Simulation summary

crystal	symmetry	method	remark	result	lab value
barium aluminum antimonide (Ba3AlSb3)	Cmce	r2SCAN+rVV10	-	maximum phonon wavenumber 294 1/cm; highest longitudinal-optic mode frequency at the Brillouin zone centre 294 1/cm; average phonon frequency ⟨ω⟩ 109 1/cm; equivalent Debye temperature for the first phonon frequency moment 210 K; width of the widest forbidden frequency range between phonon bands 111 1/cm; zero-point energy 20.3 meV per atom	-
L12 Au3Cu	-	r²SCAN	-	maximum phonon wavenumber 183 1/cm; average phonon frequency ⟨ω⟩ 95 1/cm; equivalent Debye temperature for the first phonon frequency moment 183 K; width of the widest forbidden frequency range between phonon bands 0 1/cm; zero-point energy 17.8 meV per atom; constant-volume specific heat capacity at 298 K 0.149 J/g·K	-
KMnAs	P4/nmm	r2SCAN+rVV10	-	maximum phonon wavenumber 238 1/cm; highest longitudinal-optic mode frequency at the Brillouin zone centre 238 1/cm; average phonon frequency ⟨ω⟩ 145 1/cm; equivalent Debye temperature for the first phonon frequency moment 278 K; width of the widest forbidden frequency range between phonon bands 0 1/cm; zero-point energy 27.0 meV per atom	-
LuCrO4	I4122	r2SCAN+U	-	maximum phonon wavenumber 947 1/cm; average phonon frequency ⟨ω⟩ 372 1/cm; equivalent Debye temperature for the first phonon frequency moment 713 K; width of the widest forbidden frequency range between phonon bands 293 1/cm; zero-point energy 69.2 meV per atom; constant-volume specific heat capacity at 298 K 0.387 J/g·K	-
Na3PaF8	I4/mmm	r²SCAN	-	maximum phonon wavenumber 543 1/cm; average phonon frequency ⟨ω⟩ 244 1/cm; equivalent Debye temperature for the first phonon frequency moment 467 K; width of the widest forbidden frequency range between phonon bands 15 1/cm; zero-point energy 45.3 meV per atom; constant-volume specific heat capacity at 298 K 0.580 J/g·K	-
melanothallite (Cl2Cu2O)	-	r²SCAN	-	maximum phonon wavenumber 577 1/cm; highest longitudinal-optic mode frequency at the Brillouin zone centre 577 1/cm; average phonon frequency ⟨ω⟩ 237 1/cm; equivalent Debye temperature for the first phonon frequency moment 455 K; width of the widest forbidden frequency range between phonon bands 57 1/cm; zero-point energy 44.1 meV per atom	-
NaB(OH)4	P21/c	r2SCAN+rVV10	-	maximum phonon wavenumber 3784 1/cm; highest longitudinal-optic mode frequency at the Brillouin zone centre 3784 1/cm; average phonon frequency ⟨ω⟩ 988 1/cm; equivalent Debye temperature for the first phonon frequency moment 1895 K; width of the widest forbidden frequency range between phonon bands 1919 1/cm; zero-point energy 183.7 meV per atom	-
Ag(NO3)2 (argentic nitrate)	C2/c	r2SCAN+rVV10	has imaginary modes; may be too low, without LO-TO splitting	maximum phonon wavenumber 1553 1/cm	-
ordered Ba0.25Sr0.75O	Pm-3m	r²SCAN	-	maximum phonon wavenumber 486 1/cm; highest longitudinal-optic mode frequency at the Brillouin zone centre 461 1/cm; average phonon frequency ⟨ω⟩ 199 1/cm; equivalent Debye temperature for the first phonon frequency moment 382 K; width of the widest forbidden frequency range between phonon bands 50 1/cm; zero-point energy 37.0 meV per atom	-
BaAl2O4	Ama2	r²SCAN	-	maximum phonon wavenumber 958 1/cm; highest longitudinal-optic mode frequency at the Brillouin zone centre 958 1/cm; average phonon frequency ⟨ω⟩ 414 1/cm; equivalent Debye temperature for the first phonon frequency moment 795 K; width of the widest forbidden frequency range between phonon bands 71 1/cm; zero-point energy 77.0 meV per atom	BaAl2O4 (P63): Debye temperature = 428 K (polycrystal, calorimetric, relaxation calorimetry)
CaCu(AsO4)(OH) (calcium copper arsenate hydroxide)	P212121	r²SCAN	-	maximum phonon wavenumber 3333 1/cm; highest longitudinal-optic mode frequency at the Brillouin zone centre 3333 1/cm; average phonon frequency ⟨ω⟩ 519 1/cm; equivalent Debye temperature for the first phonon frequency moment 995 K; width of the widest forbidden frequency range between phonon bands 2179 1/cm; zero-point energy 96.5 meV per atom	-
copper magnesium oxide (CuMgO2)	Cmme	r²SCAN	-	maximum phonon wavenumber 577 1/cm; highest longitudinal-optic mode frequency at the Brillouin zone centre 577 1/cm; average phonon frequency ⟨ω⟩ 340 1/cm; equivalent Debye temperature for the first phonon frequency moment 652 K; width of the widest forbidden frequency range between phonon bands 0 1/cm; zero-point energy 63.3 meV per atom	-
CN4O2Rb	C2/c	r²SCAN	-	maximum phonon wavenumber 1477 1/cm; highest longitudinal-optic mode frequency at the Brillouin zone centre 1470 1/cm; average phonon frequency ⟨ω⟩ 605 1/cm; equivalent Debye temperature for the first phonon frequency moment 1161 K; width of the widest forbidden frequency range between phonon bands 175 1/cm; zero-point energy 112.6 meV per atom	-
calcium gadolinium oxide (CaGd2O4)	Pnma	r²SCAN	-	maximum phonon wavenumber 623 1/cm; average phonon frequency ⟨ω⟩ 273 1/cm; equivalent Debye temperature for the first phonon frequency moment 523 K; width of the widest forbidden frequency range between phonon bands 23 1/cm; zero-point energy 50.7 meV per atom; constant-volume specific heat capacity at 298 K 0.353 J/g·K	-
AgNb3O8	Ibam	r²SCAN	-	maximum phonon wavenumber 861 1/cm	-
LiDyP4O12 (lithium dysprosium tetraphosphate)	C2/c	r²SCAN	-	maximum phonon wavenumber 1347 1/cm; highest longitudinal-optic mode frequency at the Brillouin zone centre 1338 1/cm; average phonon frequency ⟨ω⟩ 530 1/cm; equivalent Debye temperature for the first phonon frequency moment 1017 K; width of the widest forbidden frequency range between phonon bands 106 1/cm; zero-point energy 98.6 meV per atom	-
Cd2OSe	Cmc21	r²SCAN	may be too low, without LO-TO splitting	maximum phonon wavenumber 489 1/cm	-
Sr2VO4Cl	Pbcm	r²SCAN	-	maximum phonon wavenumber 921 1/cm; highest longitudinal-optic mode frequency at the Brillouin zone centre 916 1/cm; average phonon frequency ⟨ω⟩ 315 1/cm; equivalent Debye temperature for the first phonon frequency moment 605 K; width of the widest forbidden frequency range between phonon bands 352 1/cm; zero-point energy 58.6 meV per atom	-
EuFe4Sb12	Im-3	r²SCAN	-	maximum phonon wavenumber 263 1/cm; average phonon frequency ⟨ω⟩ 145 1/cm; equivalent Debye temperature for the first phonon frequency moment 278 K; width of the widest forbidden frequency range between phonon bands 68 1/cm; zero-point energy 26.9 meV per atom; constant-volume specific heat capacity at 298 K 0.220 J/g·K	-
alpha-calcium chromite	-	r2SCAN+U	-	maximum phonon wavenumber 693 1/cm; highest longitudinal-optic mode frequency at the Brillouin zone centre 688 1/cm; average phonon frequency ⟨ω⟩ 393 1/cm; equivalent Debye temperature for the first phonon frequency moment 754 K; width of the widest forbidden frequency range between phonon bands 0 1/cm; zero-point energy 73.1 meV per atom	-
Cs3Ho2Br9	R-3c	r2SCAN+rVV10	-	maximum phonon wavenumber 211 1/cm; highest longitudinal-optic mode frequency at the Brillouin zone centre 211 1/cm; average phonon frequency ⟨ω⟩ 87 1/cm; equivalent Debye temperature for the first phonon frequency moment 167 K; width of the widest forbidden frequency range between phonon bands 21 1/cm; zero-point energy 16.2 meV per atom	-
GeKS4Tb	P21	r2SCAN+rVV10	-	maximum phonon wavenumber 447 1/cm; highest longitudinal-optic mode frequency at the Brillouin zone centre 447 1/cm; average phonon frequency ⟨ω⟩ 196 1/cm; equivalent Debye temperature for the first phonon frequency moment 375 K; width of the widest forbidden frequency range between phonon bands 87 1/cm; zero-point energy 36.4 meV per atom	-
bismuth tin selenide (Bi2SnSe4)	R-3m	r2SCAN+rVV10	-	maximum phonon wavenumber 179 1/cm; average phonon frequency ⟨ω⟩ 99 1/cm; equivalent Debye temperature for the first phonon frequency moment 190 K; width of the widest forbidden frequency range between phonon bands 0 1/cm; zero-point energy 18.4 meV per atom; constant-volume specific heat capacity at 298 K 0.200 J/g·K	-
GeHfTe	P4/nmm	r2SCAN+rVV10	may be too low, without LO-TO splitting	maximum phonon wavenumber 219 1/cm	-
BaSnF6 (barium hexafluorostannate)	R-3	r²SCAN	-	maximum phonon wavenumber 602 1/cm; highest longitudinal-optic mode frequency at the Brillouin zone centre 602 1/cm; average phonon frequency ⟨ω⟩ 257 1/cm; equivalent Debye temperature for the first phonon frequency moment 493 K; width of the widest forbidden frequency range between phonon bands 141 1/cm; zero-point energy 47.8 meV per atom	-
V3O5	P-1	r2SCAN+U	-	maximum phonon wavenumber 750 1/cm; highest longitudinal-optic mode frequency at the Brillouin zone centre 737 1/cm; average phonon frequency ⟨ω⟩ 389 1/cm; equivalent Debye temperature for the first phonon frequency moment 747 K; width of the widest forbidden frequency range between phonon bands 17 1/cm; zero-point energy 72.4 meV per atom	-
As2Ca2Mg2O	I4/mmm	r²SCAN	-	maximum phonon wavenumber 468 1/cm; highest longitudinal-optic mode frequency at the Brillouin zone centre 468 1/cm; average phonon frequency ⟨ω⟩ 221 1/cm; equivalent Debye temperature for the first phonon frequency moment 424 K; width of the widest forbidden frequency range between phonon bands 0 1/cm; zero-point energy 41.1 meV per atom	-
YNi2SbO6	R3	r2SCAN+U	-	maximum phonon wavenumber 691 1/cm; highest longitudinal-optic mode frequency at the Brillouin zone centre 689 1/cm; average phonon frequency ⟨ω⟩ 356 1/cm; equivalent Debye temperature for the first phonon frequency moment 683 K; width of the widest forbidden frequency range between phonon bands 23 1/cm; zero-point energy 66.2 meV per atom	-
calcium nickel fluoride (CaNiF6)	R-3	r2SCAN+U	-	maximum phonon wavenumber 707 1/cm; highest longitudinal-optic mode frequency at the Brillouin zone centre 707 1/cm; average phonon frequency ⟨ω⟩ 320 1/cm; equivalent Debye temperature for the first phonon frequency moment 614 K; width of the widest forbidden frequency range between phonon bands 158 1/cm; zero-point energy 59.5 meV per atom	-
yttrium scandium iridium oxide (YScIrO6)	P-31c	r²SCAN	-	maximum phonon wavenumber 736 1/cm; average phonon frequency ⟨ω⟩ 361 1/cm; equivalent Debye temperature for the first phonon frequency moment 693 K; width of the widest forbidden frequency range between phonon bands 46 1/cm; zero-point energy 67.2 meV per atom; constant-volume specific heat capacity at 298 K 0.405 J/g·K	-
Ag2In2Te3S	C2	r2SCAN+rVV10	-	maximum phonon wavenumber 310 1/cm; highest longitudinal-optic mode frequency at the Brillouin zone centre 310 1/cm; average phonon frequency ⟨ω⟩ 119 1/cm; equivalent Debye temperature for the first phonon frequency moment 227 K; width of the widest forbidden frequency range between phonon bands 44 1/cm; zero-point energy 22.1 meV per atom	-
pyrochlore lutetium pyrogermanate	Fd-3m	r²SCAN	-	maximum phonon wavenumber 808 1/cm; average phonon frequency ⟨ω⟩ 385 1/cm; equivalent Debye temperature for the first phonon frequency moment 738 K; width of the widest forbidden frequency range between phonon bands 27 1/cm; zero-point energy 71.6 meV per atom; constant-volume specific heat capacity at 298 K 0.333 J/g·K	-